gamma-CuTi-type AgZr by GGA-PBEsol → volume 19.4 Å^3/atom; vs observed: volume = 19.85 Å³/atom (diffraction)